NaH (Fm-3m, No. 225), -0.5% biaxial strain in the (001) plane by DFT-PBEsol (remark: without LO-TO splitting) -> top optical phonon 537 cm-1; vs measured: unstrained NaH (Fm-3m): highest zone-centre phonon 500.3 cm⁻¹ (powder, zone-centre TO phonon)
Bi2Te2Se (R-3m, No. 166), -4.5% biaxial strain in the (0001) plane by GFN1-xTB (tight binding) (remark: without LO-TO splitting) -> top optical phonon 190 cm-1; vs measured: unstrained Bi2Te2Se (R-3m): highest zone-centre phonon 154.7 cm⁻¹ (4 K, Raman scattering)
C (Fd-3m, No. 227), at 6 GPa by DFT-PBEsol (remark: without LO-TO splitting) -> top optical phonon 1321 cm-1; vs measured: C (diamond, Fd-3m) at ambient pressure: highest zone-centre phonon 1332 cm⁻¹ (single crystal, Raman)
Al4AsN3 (P-43m) by DFT-PBEsol (remark: without LO-TO splitting) -> top optical phonon 578 cm-1
Ba2Sb (Pnma, No. 62) by PET-OMAD-S (machine-learned potential) (remark: without LO-TO splitting) -> top optical phonon 112 cm-1
K2Ag2SeTe (P4mm), +2.4% uniaxial strain along [001], other dimensions held by DFT-PBEsol (remark: without LO-TO splitting) -> top optical phonon 139 cm-1
AlAs (F-43m), on the lattice of AlP by DFT-PBE (remark: without LO-TO splitting) -> top optical phonon 395 cm-1; vs measured: unstrained AlAs (zinc blende, F-43m): highest zone-centre phonon 363 cm⁻¹ (Raman)
Pb2SnTiO6 (R3m, No. 160) by DFT-PBEsol (remark: without LO-TO splitting) -> top optical phonon 774 cm-1
wurtzite CuI by AM05 (remark: without LO-TO splitting) -> top optical phonon 153 cm-1; vs measured: CuI (F-43m): highest zone-centre phonon 133 cm⁻¹ (single crystal, 80 K, Raman)
TaWReAsP2 (Cm, No. 8) by MACE-MPA-0 (machine-learned potential) (remark: without LO-TO splitting) -> top optical phonon 344 cm-1
CaSrHf2O6 (P4/mmm, No. 123) by SevenNet-0 (machine-learned potential) (remark: without LO-TO splitting) -> top optical phonon 836 cm-1
V6SnGe (P-6m2, No. 187) by PET-OMAD-S (machine-learned potential) (remark: without LO-TO splitting) -> top optical phonon 322 cm-1